Computed values

DFT (LDA) gives NiTa [Pm-3m] an electronic DOS in a window of about ±0.2 eV centered on the Fermi energy of 1.257 states/eV per atom and an average Fermi velocity of 3.650 10⁵ m/s.

rVV10 gives CS₂ [Cmce] (biaxially strained by +4.5% in the (010) plane) a strain-induced change in total energy of 2.764 meV per atom and an average of the two in-plane principal stresses (tension taken as positive) of 0.386 GPa.

DFT-r2SCAN predicts that NaAg3HfTe4 [P-43m] has an electron effective mass of 2.51 mₑ.

DFT-r2SCAN predicts that K2NaTiOF5 [I4mm] has a V/N of 14.3 A^3/atom.

DFT-HSE06 gives CaSnS2 [Imma] a calculated VBM–CBM gap of 0.32 eV.

r2SCAN+D3(BJ) gives Br [P2₁/c] a V/N of 32.0 A^3/atom. As measured, Br (Cmce) has a volume of 31.89 Å³/atom (5 K, diffraction).

DFT-HSE06 gives Mo2Ag2CoAl3 [P4mm] (remark: doubtful) a lowest optical-branch frequency at the BZ center (negative for an imaginary mode) of 89.99 cm⁻¹.

MACE-MPA-0 (machine-learned potential) predicts that AgTiHf [I4mm] has a C44 of 66.41 GPa, a Poisson's ratio (Voigt–Reuss–Hill average) of 0.315, a longitudinal wave speed cL in a polycrystal of 4.160 km s⁻¹, a transverse acoustic velocity vT in polycrystalline form of 2.162 km s⁻¹ and a θD from the mean sound velocity of 270.2 K.